Calculations on orthorhombic CoSi (cobalt monosilicide) [Pnma] with optB86b-vdW yield an average DOS within approximately ±0.2 eV of the Fermi level of 0.592 states/eV per atom.

Calculations on Hf2SbS [R3m] with PBEsol yield a Debye temperature (elastic) of 294.6 K.

With CHGNet 0.3.0 (machine-learned potential), we obtain for orthorhombic FeB (iron monoboride) [Cmcm] (+2.25% shear strain between [100] and [001]) an E_strain of 0.721 meV/atom and a shear stress component of 1.331 GPa.

With r2SCAN+SOC, we obtain for orthorhombic Pd6CuAu2Zn3 [Cmmm] (at 20 GPa) an average DOS within approximately ±0.4 eV of the Fermi level of 0.247 states/eV per atom.

With LDA, we obtain for rhombohedral Sr3Ca3SnS8 [R-3m] (-1.5% uniaxial strain along [11-20]) a calculated minimum direct energy gap of 0.933 eV.

With r2SCAN, we obtain for half-Heusler LiMgAs a V/N of 19.5 Å³ per atom.

With PBEsol0+SOC, we obtain for tetragonal Sr2Li2SSeF2 [P4mm] a calculated minimum direct energy gap of 4.793 eV.

With r2SCAN, we obtain for NaScIn2Cl6 [R3] a lowest optical-branch frequency at the BZ center (negative for an imaginary mode) of 21.65 cm^-1, an orientationally averaged electronic relative permittivity ε_r,∞ of 3.633, a direction-averaged n(0) of 1.906 and a birefringence (n_e − n_o) of -0.015.

With r2SCAN, we obtain for monoclinic VP2 (vanadium diphosphide) [C2/m] a V/N of 13.6 Å³ per atom.

With PET-OMat-S (machine-learned potential), we obtain for tetragonal YCoIrGe2 [I-4m2] a C44 of 69.11 GPa, a Voigt-Reuss-Hill Poisson ratio ν_VRH of 0.284, a longitudinal sound velocity v_l (polycrystalline) of 4.872 km/s, a speed of sound (shear waves, polycrystal) of 2.677 km/s and a Debye temperature (elastic) of 345.7 K.

Calculations on LiBeP [R-3m] with PBEsol+D3(BJ) (remark: without LO-TO splitting) yield a highest phonon wavenumber at q = 0 (without LO–TO splitting) of 553 cm^-1.

With r2SCAN, we obtain for tetragonal WSi [P4/nmm] (+2% uniaxial strain along [100]) an average DOS within approximately ±0.2 eV of the Fermi level of 0.245 states/eV per atom, a mean carrier speed at the Fermi energy of 4.686 10⁵ m/s, an E_strain of 4.945 meV/atom and a uniaxial stress σ (positive in tension) of 5.504 GPa.

Calculations on tetragonal KLaF4 (potassium lanthanum tetrafluoride) [P4/mmm] with HSE06 yield a calculated band-gap energy of 9.03 eV.

Calculations on rhombohedral SrZrN2 [R-3m] (+3.6% biaxial strain in the (0001) plane) with PBEsol yield a V/N of 15.0 Å³ per atom.

Calculations on hexagonal NaGaSn [P63/mmc] with r2SCAN yield a heat of formation of -0.17 eV/atom.

Calculations on cubic Al3BN4 [P-43m] with r2SCAN yield a density ρ of 3.330 g cm⁻³, a mean distance to the closest neighbouring atom of 1.739 Å, an a-axis lattice constant of 4.192 Å and a mean Al-site bond distance (CN = 4) of 1.874 Å.

With PBEsol, we obtain for rhombohedral Fe2Ni2Tl [R-3m] a total magnetic moment per atom of 1.23 μB/atom.

Calculations on HgCd3Se4 [P-43m] (on the lattice of HgZn3Se4) with r2SCAN yield a calculated minimum direct energy gap of 0.914 eV.

Calculations on tetragonal RaAuOF [P4/nmm] with HSE06 yield a calculated minimum direct energy gap of 0.586 eV and a harmonic average of the effective mass of holes over crystal directions of 0.934 mₑ.

Calculations on orthorhombic LiLa2O3H [Immm] with mBEEF (remark: doubtful: it includes the strain energy of another functional's geometry) yield a heat of formation of -2.81 eV/atom.

With HSE06, we obtain for trigonal ZrGe2O6 [P-31m] (+4.5% shear strain between [11-20] and [0001]) a calculated band-gap energy of 5.18 eV.

With r2SCAN+rVV10, we obtain for tetragonal TaAg [P4/mmm] a heat of formation of 0.40 eV/atom.

With r2SCAN, we obtain for Ca5B3O9F [Cm] a V/N of 12.6 Å³ per atom. In the lab, it shows a volume of 12.59 Å³/atom (diffraction).

With rVV10, we obtain for tetragonal Hf2Zr3Zn [P4/mmm] a V/N of 21.9 Å³ per atom.